Calculated properties

crystal; space group; case; measured; method; average volume per atom [Å³ per atom]
tetragonal Hg2SnGeP4; I-4, tetragonal; -; -; HSE06; 23.8
orthorhombic TaPd2; Immm, orthorhombic; -; volume = 15.36 Å³/atom (diffraction); r2SCAN+rVV10+SOC; 15.4
tetragonal Cs3Ag2Cl; P4/mmm, tetragonal; -; -; PBEsol; 37.9
tetragonal SrLa2S2F4; I4/mmm, tetragonal; -; -; HISS+SOC; 18.0
NaHSe; P21/m; -; -; PBEsol; 18.8
tetragonal Fe2B; I4/mcm, tetragonal; external pressure of 4 GPa; Fe2B (I4/mcm) at ambient pressure: volume = 9.24 Å³/atom (diffraction); r2SCAN; 9.0
orthorhombic Zn4GaSn; Pmmm, orthorhombic; -; -; SG4; 16.9
cubic MgIrAgIn; F-43m, cubic; -; -; LDA; 16.4
cubic Li3Ga; Fm-3m, cubic; external pressure of 3 GPa; -; PET-OMAD-S (machine-learned potential); 14.1
rhombohedral AuPbAs; R3m, rhombohedral; -; -; PBEsol; 31.6
monoclinic In3GaSbPAs2; Cm, monoclinic; -; -; r2SCAN; 27.9
NiAu2CuSn2; Immm; at 4 GPa; -; r2SCAN; 17.1